Simulation summary

Ta2MoIr (Fm-3m) by the RPA on formation and cohesion (on r2SCAN's orbitals) → cohesive energy in the random-phase approximation 7.84 eV per atom, RPA energy of formation ΔE$_{f}$ -0.408 eV per atom
ordered GeTe$_{0.5}$S$_{0.5}$ (No. 11) by r2SCAN+rVV10 → formation energy per atom -0.11 eV per atom
AsTe$_{5}$ (No. 65) by r2SCAN+rVV10 → bulk modulus B 51 GPa
Ga$_{2}$Si$_{2}$O$_{7}$ (No. 14) by HSE06 → calculated lowest direct bandgap 5.84 eV
iron aluminum silicide Fe$_{3}$Al$_{2}$Si$_{3}$ (No. 2), (10$\bar{1}$) surface plane, non-spin-polarized by r²SCAN → surface energy σ 2.04 J m⁻²
Tc3Ni (P63/mmc) by r²SCAN → magnetic moment per atom 0.00 μB/atom
Ca3As2P (P-62m) by r²SCAN → bulk modulus B 53 GPa
RuC$_{4}$O$_{4}$F$_{6}$ (No. 2) by r2SCAN+rVV10 → density 2.98 g/cm3, signed distance to the hull of all other phases (positive above) 134 meV per atom, cohesive energy of the solid 5.05 eV per atom
LaBiO3 (R3c) by r²SCAN → magnetic moment per atom 0.00 μB/atom
Li$_{2}$VSiO$_{5}$ (lithium vanadyl silicate) (No. 129) by r2SCAN+U → average volume per atom 9.9 Å3/atom [measured: volume 9.98 Å³/atom (293 K, diffraction)]
hafnium germanide HfGe (No. 62) by r²SCAN → density 11.49 g/cm3, signed distance to the hull of all other phases (positive above) 2 meV per atom, cohesive energy of the solid 5.81 eV per atom, DOS at E$_{F}$ 0.17 per eV per atom
rubidium lithium vanadium sulfide Rb$_{2}$LiVS$_{4}$ (No. 70) by r2SCAN+rVV10 → formation energy per atom -1.38 eV per atom
MnAlB (C2/m), (112) surface by r²SCAN → electron work function 4.47 eV
Ni-Pt compound NiPt$_{2}$ (No. 62) by r2SCAN+DMFT at 600 K with a fixed double counting, paramagnetic → DMFT bandgap E$_{g}$ in the PM phase 0.0 eV, max. local √⟨m_z²⟩ (DMFT) 1.04 Bohr magnetons, largest dynamically screened local magnetic moment along a single axis in the paramagnetic phase (DMFT) 0.34 Bohr magnetons
Ti-Cu-In compound Ti$_{2}$CuIn (No. 139) by PBEsol → density 7.08 g/cm3, signed distance to the hull of all other phases (positive above) 42 meV per atom, DOS at E$_{F}$ 1.09 per eV per atom
Fe-Co-Ni compound FeCo$_{3}$Ni$_{3}$ (No. 107) by r²SCAN → max. atomic moment 2.94 Bohr magnetons, magnetic polarization J 1.61 T, absolute spin polarisation at the Fermi level 63 %, ferromagnetic stabilization energy relative to the lowest competing magnetic order 20 meV per magnetic atom
Ag$_{2}$BaSiS$_{4}$(001) surface (No. 23) by r²SCAN → surface energy σ 0.37 J m⁻²
BaSiF$_{6}$ (barium hexafluorosilicate) (No. 166) by diffusion Monte Carlo on cohesion (with LDA's fixed nodes) → diffusion Monte Carlo cohesive energy 5.39 eV per atom
cesium lithium zinc oxide CsLiZnO$_{2}$ (No. 119) by r²SCAN → calculated band gap 3.13 eV
ordered Sn$_{0.25}$Ge$_{0.75}$Te(10$\bar{1}$4) surface (No. 160) by r2SCAN+rVV10 → surface energy σ 0.35 J m⁻²
chalcopyrite copper aluminum diselenide by HSE06 → calculated band gap 2.28 eV [measured: band gap 2.7 eV (chalcopyrite, direct)]
Cs$_{2}$S$_{3}$ (dicesium trisulfide) (No. 36) by HSE06 → calculated lowest direct bandgap 2.48 eV
Er-Ni-Al compound ErNiAl$_{4}$ (No. 63) by r²SCAN → average volume per atom 16.8 Å3/atom
MgHgTe2 (R3m) by r2SCAN+rVV10 → formation energy per atom -0.58 eV per atom
MgCaLiSiN$_{3}$ (No. 12) by AFQMC on cohesion (with the RPA's size correction) → atomisation energy per atom calculated with AFQMC 4.66 eV per atom, fraction of the cohesive energy due to electron correlation 40 %
geikielite (magnesium titanate), (01$\bar{1}$2) surface plane by r²SCAN → surface energy σ 1.34 J m⁻²
ordered Mg$_{0.2}$Zn$_{0.8}$S (No. 156) by r2SCAN+rVV10 → magnetic moment per atom 0.00 μB/atom
barium sulfide Ba$_{2}$S$_{3}$ (No. 109) by r²SCAN → formation energy per atom -1.93 eV per atom
dysprosium mercury sulfide Dy$_{4}$HgS$_{2}$ (No. 63) by r²SCAN → bulk modulus B 82 GPa
Nb-Ni-Al compound NbNiAl (No. 74) by r²SCAN → max. atomic moment 0.34 Bohr magnetons, magnetic polarization J 0.00 T, absolute spin polarisation at the Fermi level 0.00 %, ferromagnetic stabilization energy relative to the lowest competing magnetic order -4 meV per magnetic atom
CaZrP2 (R-3m) by r²SCAN → bulk modulus B 86 GPa
BeCu$_{2}$GeS$_{4}$ (No. 121) by r²SCAN → bulk modulus B 89 GPa